crystal & symmetry & case & lab value & functional & remark & cell volume per atom [Å³/atom] \\
\hline
Ba2PdAgC & No. 123 & - & - & DFT (PBEsol) & - & 26.0 \\
NiCo2In3 & P4/mmm & - & - & PET-OMat-S (machine-learned potential) & - & 15.4 \\
K2BeGeTe4 & No. 82 & biaxially strained by +3% in the (001) plane & - & DFT-LDA & - & 31.5 \\
YClIBr & C2 & - & - & r²SCAN+D3(BJ) & - & 37.5 \\
FrAgCu2Se2 & No. 12 & - & - & r2SCAN meta-GGA & - & 32.2 \\
AgIn2S3I & Cm & - & - & MACE-MPA-0+D3(BJ) (machine-learned potential) & - & 27.6 \\
InGa3AsBi3 & Amm2 & - & - & r²SCAN+rVV10 & - & 30.6 \\
K2MgI4 & No. 139 & - & - & r2SCAN meta-GGA & - & 42.2 \\
Nb2NiSi2 & No. 127 & - & - & HSE06 hybrid DFT & - & 14.2 \\
ZnGeS3 & R-3 & - & - & DFT-LDA & doubtful: it relaxed to a cell whose proportions differ from the given one's by over 8% & 18.0 \\
CuTlSe2 & No. 122 & - & volume 24.81 Å³/atom (diffraction) & DFT (PBEsol) & - & 25.2 \\
LaMo2Ge2C & P4/mmm & - & - & vdW-DF3-opt2 & - & 16.8 \\
Sn4S3Te & C2/m & - & - & DFT (PBEsol) & - & 25.3 \\
In4S2Te3Se & No. 1 & biaxially strained by +2% in the (010) plane & - & r2SCAN meta-GGA & - & 33.7 \\
SrAuSi & No. 194 & - & - & r2SCAN meta-GGA & - & 24.6 \\
SrGa2H6 & R3m & - & - & rVV10 & - & 14.8 \\
Ni2CuSn & No. 139 & biaxially strained by -1% in the (001) plane & unstrained Ni2CuSn (Fm-3m): volume 13.05 Å³/atom (diffraction) & SCAN+rVV10 & - & 12.6 \\
SiSb2Te4 & No. 166 & - & - & r²SCAN+rVV10 & - & 30.4 \\
B2AsN & P-4m2 & +0.5% biaxial strain in the (001) plane & - & DFT (PBEsol) & - & 9.5 \\
Zn4S3Se & No. 31 & - & - & r2SCAN meta-GGA & - & 20.3 \\
InGa2AlSb4 & No. 82 & +3% strain applied along the [110] axis & - & r²SCAN+SOC & - & 30.9 \\
HfWSi & No. 62 & - & - & HSE06 hybrid DFT & - & 16.4 \\
K2BrClF2 & No. 107 & - & - & DFT-LDA & - & 20.2 \\
SrYAuS3 & No. 63 & - & - & DFT (PBEsol) & - & 21.9 \\
Ni2CuGa4 & No. 139 & - & - & r²SCAN+rVV10 & - & 13.4 \\
ScInS2 & No. 166 & biaxially strained by -1.5% in the (0001) plane & - & HSE06 hybrid DFT & - & 22.3 \\
NaYBi2O6 & No. 146 & - & - & HSE06 hybrid DFT & - & 14.9 \\
Ni3CuAl4 & No. 123 & - & - & optPBE-vdW & - & 12.5 \\
gallium arsenide & No. 129 & - & GaAs (F-43m): volume 22.59 Å³/atom (diffraction) & rVV10 & - & 22.3 \\
CuAu-I-type MnPd & - & biaxially strained by +0.5% in the (001) plane & unstrained MnPd (P4/mmm): volume 14.84 Å³/atom (diffraction) & PET-OMat-S (machine-learned potential) & doubtful: it relaxed to a cell whose proportions differ from the given one's by over 8% & 15.2 \\
lead hafnate & No. 161 & - & PbHfO3 (Pbam): volume 13.97 Å³/atom (diffraction) & PET-OMAD-S (machine-learned potential) & - & 13.9 \\
1T-chromium ditelluride & - & - & - & r²SCAN+rVV10 & - & 26.1 \\